DFT results

[HSE06] RuPtBaO₆ (space group P312): computed band gap = 0.0 eV
[HSE06] orthorhombic lanthanum titanium trioxide: computed band gap = 1.9 eV [observed: band gap 0.2 eV (300 K, optical conductivity)]
[HSE06] BaZnTiF7 (space group P21/c): computed band gap = 3.4 eV
[HSE06] RbP₅ (space group Pmc2₁): computed band gap = 2.0 eV
[HSE06] BiMgCaI (space group R3̄m): computed band gap = 1.9 eV
[HSE06] Y₃TlRb₄O₈ (space group R3̄m): computed band gap = 2.9 eV
[r2SCAN] Sc5CSe5 (space group C2/m): computed band gap = 0.0 eV
[HSE06] ZrFr₂Br₆ (space group Fm3̄m): computed band gap = 3.9 eV
[r2SCAN+rVV10] Al₃CsS₅ (space group P2₁/c): computed band gap = 4.2 eV
[r2SCAN] InIrLa₅ (space group P4/mmm): computed band gap = 0.0 eV
[HSE06] Tl2MnAuBr6 (space group P1): computed band gap = 0.6 eV
[HSE06] VHfN (space group P4/nmm): computed band gap = 0.0 eV